{"compound": "Zn3BaSe4", "space_group": "P3121, trigonal", "method": "r²SCAN+rVV10", "net magnetic moment [μB/atom]": 0.00}
{"compound": "BiAl8Zn8As7S8", "space_group": "Cm, monoclinic", "method": "r²SCANh", "calculated band gap with spin-orbit coupling [eV]": 1.22, "density [g/cm³]": 4.13, "energy above competing phases [meV/atom]": 30}
{"compound": "PdSi9", "space_group": "I-4m2, tetragonal", "method": "DFT (r2SCAN)", "volume [Å³/atom]": 19.5}
{"compound": "Rb2Y3BO4N2", "space_group": "P63/mmc", "method": "PBEsol ΔSCF, scaled to measurement", "estimated energy of Ce³⁺'s lowest 4f-5d absorption [eV]": 2.40}
{"compound": "Zn3Au4Cu4Pt20Ni11", "space_group": "Cmmm, orthorhombic", "method": "DFT (r2SCAN)", "energy above competing phases [meV/atom]": 18, "states at Fermi level [per eV per atom]": 0.68}
{"compound": "Z-phase TaCrN", "space_group": "P4/nmm, tetragonal", "method": "DFT (r2SCAN)", "largest atomic moment [μB]": 0.93, "magnetisation [T]": 0.00, "size of the spin polarisation at Fermi level [%]": 0.00, "lead of parallel spins over the best other order [meV per magnetic atom]": -15}
{"compound": "AlLaN", "space_group": "P4/nmm, tetragonal", "method": "hybrid DFT (HSE06)", "calculated band gap [eV]": 0.00}
{"compound": "Ag2CuNa2KAs2", "space_group": "C2/m, monoclinic", "method": "DFT (r2SCAN)", "density [g/cm³]": 4.67, "energy above competing phases [meV/atom]": -10, "cohesive energy [eV/atom]": 2.71}
{"compound": "Ga4PtCsSi2", "space_group": "P4/mmm, tetragonal", "method": "DFT (r2SCAN)", "formation energy [eV/atom]": -0.22}
{"compound": "Cu3Gd11CeSrO24", "space_group": "P1, triclinic", "method": "DFT (r2SCAN)", "calculated band gap [eV]": 1.08}
{"compound": "HfFeAs", "space_group": "Pnma", "system": "(013) surface", "method": "DFT (r2SCAN)", "surface energy [J/m2]": 1.52}
{"compound": "TaSc4C3SBr", "space_group": "R3m, rhombohedral", "method": "a learned potential, on a structure that the potential relaxed and DFT didn't", "volume by a learned potential, on a structure that it relaxed and DFT didn't [Å³ per atom]": 14.53, "formation energy by a learned potential, on a structure that it relaxed and DFT didn't [eV per atom]": -1.249, "energy above rivals by a learned potential, on a structure that it relaxed and DFT didn't [meV per atom]": 28}
{"compound": "BeZnTe2", "space_group": "R3m, rhombohedral", "method": "DFT (r2SCAN)", "density [g/cm³]": 5.34, "energy above competing phases [meV/atom]": 29, "cohesive energy [eV/atom]": 2.94}
{"compound": "TlGeS", "space_group": "P-3m1", "method": "vdW-DF3-opt2", "net magnetic moment [μB/atom]": 0.00}
{"compound": "In6AsP5", "space_group": "C222, orthorhombic", "method": "r²SCAN+rVV10", "net magnetic moment [μB/atom]": 0.00}
{"compound": "NaMgMoO4(OH)", "space_group": "Pnma", "method": "DFT (r2SCAN)", "hole self-trapping energy [eV]": 1.08, "depth of the self-trapped hole's level [eV]": 2.38, "depth of the level of a hole self-trapped on O [eV]": 2.38}
{"compound": "scheelite ZrGeO4", "method": "r²SCAN, without spin-orbit coupling, at 300 K", "density-of-states mass of the electrons [mₑ]": 3.87, "density-of-states mass of the holes [mₑ]": 9.22}
{"compound": "PdGeTe3", "space_group": "R-3m, rhombohedral", "method": "r²SCAN+rVV10", "exfoliation energy [meV/Å²]": 29.3, "exfoliation energy without the dispersion term [meV/Å²]": 10.4}
{"compound": "MoV6Se14", "space_group": "R3, rhombohedral", "method": "r²SCAN+D4", "bulk modulus [GPa]": 40}
{"compound": "NiSi", "space_group": "Cmcm", "expt.": "NiSi (Pnma): bulk modulus 165 GPa (powder, 300 K, synchrotron X-ray diffraction in a diamond anvil cell)", "method": "DFT (r2SCAN)", "bulk modulus [GPa]": 185}
{"compound": "V6Mg5Ca4O24", "space_group": "I4122, tetragonal", "method": "hybrid DFT (HSE06)", "calculated least direct gap [eV]": 4.92, "density [g/cm³]": 3.41, "energy above competing phases [meV/atom]": 15}
{"compound": "Sc8Rb9O16", "space_group": "Cmmm, orthorhombic", "method": "r²SCAN+rVV10", "density [g/cm³]": 3.50, "energy above competing phases [meV/atom]": 78, "cohesive energy [eV/atom]": 5.47, "states at Fermi level [per eV per atom]": 0.04}
{"compound": "CaGe(BO3)2", "space_group": "R-3", "method": "hybrid DFT (HSE06)", "calculated least direct gap [eV]": 6.95}
{"compound": "SnZr2", "space_group": "P63/mmc, hexagonal", "method": "DFT (r2SCAN)", "density [g/cm³]": 7.54, "cohesive energy [eV/atom]": 5.39, "states at Fermi level [per eV per atom]": 0.24}
{"compound": "Ga2ZnSiN4", "space_group": "Pmn21, orthorhombic", "method": "the study of doping limits (r²SCAN, against HSE06's band edges)", "p-type doping limit above the valence-band top [eV]": 2.31, "n-type doping limit below the conduction-band bottom [eV]": 0.50}
{"compound": "OsAsP", "space_group": "P212121, orthorhombic", "method": "DFT (r2SCAN)", "energy of the cheapest swap of two unlike atoms [eV]": 6.25}
{"compound": "BiAgS", "space_group": "Pnma, orthorhombic", "method": "DFT (r2SCAN)", "formation energy [eV/atom]": -0.10}
{"compound": "HgSr2O3", "space_group": "R-3m, rhombohedral", "method": "hybrid DFT (HSE06)", "calculated band gap [eV]": 3.68}
{"compound": "Sb2Se3", "space_group": "C2/m, monoclinic", "expt.": "Sb2Se3 (Pnma): volume 26.92 Å³/atom (diffraction)", "method": "HSE06+D3", "volume [Å³/atom]": 25.8}
{"compound": "Ta5C3N3", "space_group": "C2/m, monoclinic", "system": "(13-3) surface", "method": "DFT (r2SCAN)", "work function [eV]": 3.53}
{"compound": "PtNiLa3KTe3", "space_group": "R-3m, rhombohedral", "method": "r²SCAN+D4", "net magnetic moment [μB/atom]": 0.00}
{"compound": "γ-Rh2SrAs2", "method": "DFT (r2SCAN)", "formation energy [eV/atom]": -0.89}